Calculated properties

crystal	symmetry	system	theory	result	experiment
Cl6Rb2Se	Fm-3m, cubic	-	r2SCAN	a-axis length 10.08 Å; D_calc 3.001 g cm⁻³; mean NN distance 2.673 Å	a = 10 Å (K2PtCl6 type (J1_1)), density 3.07 g/cm³ (cubic I1_1)
silver orthoarsenate	P-43n, cubic	+3% biaxial strain in the (001) plane	HSE06	computed E_gap 1.21 eV	Ag3AsO4 (P-43n): optical gap 1.55 eV (from a Tauc plot for direct transitions, at an unstated temperature, by diffuse reflectance, on a powder)
BaO3Sn2	C2/c, monoclinic	+0.75% shear strain between [001] and [010]	DD-PBE0	computed E_gap 2.06 eV	-
Mo4NbSi	Amm2, orthorhombic	+2% uniaxial strain along [001]	HSE06	DOS within ~0.2 eV of EF 0.641 states/eV per atom; strain-induced change in total energy 5.118 meV per atom; uniaxial stress (tension positive) 5.289 GPa	-
Co3Ag2Cu	C2/m	-	PET-OMat-S (machine-learned potential)	heat of formation 0.28 eV/atom	-
Cl6GeK2Zn	R3, rhombohedral	+1.5% biaxial strain in the (10-10) plane	HSE06	computed minimum vertical band gap 4.914 eV; strain-induced change in total energy 0.503 meV per atom; average in-plane stress (tensile positive) 0.152 GPa	-
ordered Zn0.4Cd0.6S0.6Te0.4	R3m, rhombohedral	-	r2SCAN	D_calc 5.109 g cm⁻³; mean NN distance 2.510 Å; a-axis length 4.210 Å; unit cell dimension c 52.05 Å; average Zn-site bond length (4 nearest neighbors) 2.541 Å	-
ordered Ga0.25Al0.75N	R3m, rhombohedral	-	evGW0@PBEsol	computed E_gap 4.24 eV	Ga0.25Al0.75N (alloy, wurtzite, P63mc): band gap 5.25 eV (film, 300 K, deep-UV photoluminescence)